Simulation summary

Fe3NiCo2 (Cmmm, no. 65) was studied in HSE06 (remark: doubtful: the cell isn't fully relaxed), where its lowest optical phonon at the zone centre (negative if imaginary) equals 119.5 cm⁻¹.
ordered Mg0.5Cd0.5SnPAs (P1, no. 1) (-1.5% strain applied along the [100] axis) was studied in r2SCAN, where its lowest optical phonon at the zone centre (negative if imaginary) equals 60.91 cm⁻¹.
ordered In0.8Al0.2N (I-4m2, no. 119) was studied in PBEsol, where its lowest optical phonon at the zone centre (negative if imaginary) equals 81.89 cm⁻¹.
HfScB4 (P6/mmm) was studied in PBEsol, where its lowest optical phonon at the zone centre (negative if imaginary) equals 224.7 cm⁻¹, its resistivity from phonons at 300 K (in the basal plane) equals 6.579 μΩ cm, its electron-phonon coupling constant λ equals 0.245 and its electrons' mean free path at 300 K equals 18.68 nm.
ordered Hf0.5Zr0.5Li (P4mm, no. 99) (at the lattice parameters of HfZrAg2) was studied in HSE06, where its lowest optical phonon at the zone centre (negative if imaginary) equals 138.4 cm⁻¹.
Y2SiMoO8 (I-4, no. 82) was studied in CHGNet 0.3.0+D3(BJ) (machine-learned potential), where its lowest optical phonon at the zone centre (negative if imaginary) equals 100.5 cm⁻¹.
Sb2GeS (I-42d, no. 122) was studied in r2SCAN, where its lowest optical phonon at the zone centre (negative if imaginary) equals -158.3 cm⁻¹.
Within r2SCAN, Ba2VO4 (I4/mmm, no. 139) ((100)-plane biaxial strain: +2%) is found to have a lowest optical phonon at the zone centre (negative if imaginary) of -169.6 cm⁻¹.
K2PbGeBr6 (R3, no. 146) (pressure: 3 GPa) was studied in r2SCAN, where its lowest optical phonon at the zone centre (negative if imaginary) equals 22.77 cm⁻¹.
Within r2SCAN, AlB3N4 (P-4m2) is found to have a lowest optical phonon at the zone centre (negative if imaginary) of 293.2 cm⁻¹.
Within r2SCAN, Al2GaN3 (R3, no. 146) is found to have a lowest optical phonon at the zone centre (negative if imaginary) of 186.4 cm⁻¹, a mean electronic relative permittivity of 4.567, a long-wavelength refractive index (mean over directions) of 2.137 and a birefringence (extraordinary less ordinary index) of 0.037. Experimentally, Al2GaN3 (alloy, P63mc) has a refractive index of 2.211 (film, along c, prism coupling at 632.8 nm).
Within HSE06, InPd5As (P4/mmm, no. 123) is found to have a lowest optical phonon at the zone centre (negative if imaginary) of 83.92 cm⁻¹.
ordered Mg0.5Hg0.5Te (P-4m2, no. 115) was studied in PBEsol, where its lowest optical phonon at the zone centre (negative if imaginary) equals 29.17 cm⁻¹, its mean lattice thermal conductivity at 300 K equals 1.562 W/(m K), its lattice thermal conductivity across the c axis at 300 K equals 1.703 W/(m K) and its mean lattice thermal conductivity at 300 K with a single isotope of each element equals 1.576 W/(m K).
Pd3PtIn4 (Pm, no. 6) was studied in r2SCAN, where its lowest optical phonon at the zone centre (negative if imaginary) equals 64.42 cm⁻¹.
KTl2TaO4 (Cm, no. 8) was studied in r2SCAN, where its lowest optical phonon at the zone centre (negative if imaginary) equals 25.34 cm⁻¹.
CoCuTi2 (Imm2, no. 44) was studied in PBEsol, where its lowest optical phonon at the zone centre (negative if imaginary) equals 102.8 cm⁻¹.
laitakarite (Bi4Se3) ((0001)-plane biaxial strain: +3%) was studied in LDA, where its lowest optical phonon at the zone centre (negative if imaginary) equals 29.12 cm⁻¹.
Li2SnO3 (lithium stannate) (Cmmm, no. 65) (+2.4% strain applied along the [100] axis) was studied in r2SCAN, where its lowest optical phonon at the zone centre (negative if imaginary) equals 230.8 cm⁻¹.
C2F4 (P21/c) was studied in rVV10, where its lowest optical phonon at the zone centre (negative if imaginary) equals 53.83 cm⁻¹.
MgSc3Ag2 (P4/mmm, no. 123) was studied in PET-MAD-S 1.6 (machine-learned potential), where its lowest optical phonon at the zone centre (negative if imaginary) equals 73.47 cm⁻¹.
hexagonal close-packed palladium was studied in vdW-DF3-opt1, where its lowest optical phonon at the zone centre (negative if imaginary) equals 69.90 cm⁻¹.
SrSiTeO6 (P-6c2) was studied in PBEsol, where its lowest optical phonon at the zone centre (negative if imaginary) equals 63.81 cm⁻¹, its mean electronic relative permittivity equals 3.417, its long-wavelength refractive index (mean over directions) equals 1.848 and its birefringence (extraordinary less ordinary index) equals -0.166.
Within HSE06, TiRh3 (Pm-3m, no. 221) (-3% strain applied along the [001] axis) is found to have a lowest optical phonon at the zone centre (negative if imaginary) of 165.5 cm⁻¹.
Within HISS, B19 MoRh is found to have a lowest optical phonon at the zone centre (negative if imaginary) of -113.7 cm⁻¹.